Computed values

With HSE06, we obtain for ordered Sc0.5Al0.5N [P-4m2] a calculated band gap E_g of 3.3 eV. Calculations on Ca2PbSnO6 [P21/c] with HSE06 yield a calculated band gap E_g of 2.8 eV. With HSE06+D3, we obtain for HfPtSSe3 [P3m1] a calculated band gap E_g of 0.9 eV. Calculations on Na3MoO3F3 [R3] ((0001)-plane biaxial strain: -4.5%, cell clamped out of plane) with mTASK yield a calculated band gap E_g of 5.4 eV. With PBEsol, we obtain for AgAlS2 [R-3m] (uniaxially strained by -2.4% along [1-100]) a calculated band gap E_g of 1.5 eV. In the lab, unstrained AgAlS2 (chalcopyrite, I-42d) shows a band gap of 3.13 eV. With HSE06, we obtain for CsOsF6 [R-3m] a calculated band gap E_g of 3.7 eV. Calculations on BeS [P-3m1] ((0001)-plane biaxial strain: -3%, cell clamped out of plane) with DD-PBE0 yield a calculated band gap E_g of 5.0 eV. In the lab, unstrained BeS (F-43m) shows a band gap of 5.5 eV. Calculations on AgCuHgSnTe4 [I-4] with optPBE-vdW yield a calculated band gap E_g of 0.0 eV. Calculations on K2Li2TiSe4 [C2/m] with PBEsol yield a calculated band gap E_g of 0.1 eV. Calculations on Ta2NbRe [Fm-3m] with TPSS yield a calculated band gap E_g of 0.0 eV. With MS2, we obtain for Ti3AlCo4 [Im-3m] a calculated band gap E_g of 0.0 eV. Calculations on Hg6SSe4Te [P3m1] (in the unit cell of Cd6SSe4Te) with LDA yield a calculated band gap E_g of 0.0 eV. With HSE06, we obtain for MgSc2O [R3m] a calculated band gap E_g of 0.0 eV. With HSE06, we obtain for VHf2S3Se3 [P3m1] (on the lattice of VPt2S3Se3) a calculated band gap E_g of 0.0 eV. Calculations on ordered Ge0.75Si0.25 [Pmma] with r2SCAN yield a calculated band gap E_g of 0.6 eV. Calculations on ordered Zn0.25Cd0.75P2 [P1] with r2SCAN yield a calculated band gap E_g of 1.5 eV. Calculations on In5N2PAs2 [R3m] with r2SCAN yield a calculated band gap E_g of 0.0 eV. With HISS, we obtain for FeGaGe [P4/nmm] a calculated band gap E_g of 0.0 eV. Calculations on Sr2Ta2O7 [Cmcm] with RS-DDH yield a calculated band gap E_g of 5.2 eV. Experiment gives it a band gap of 4.6 eV. Calculations on CaPb2SnTe4 [P4/mmm] with mBEEF yield a calculated band gap E_g of 0.9 eV. With optB88-vdW, we obtain for Ba2PtAu [Amm2] (P = 6 GPa) a calculated band gap E_g of 0.0 eV. With HSE12s, we obtain for LiSnBr3 [P21/m] (under +3.38% shear between [100] and [010]) a calculated band gap E_g of 3.3 eV. Calculations on Si3C [C2/m] ((001)-plane biaxial strain: +1.5%, cell clamped out of plane) with PBEsol yield a calculated band gap E_g of 0.0 eV. Calculations on HgPb2ZnTe4 [C2/m] with r2SCAN yield a calculated band gap E_g of 0.0 eV.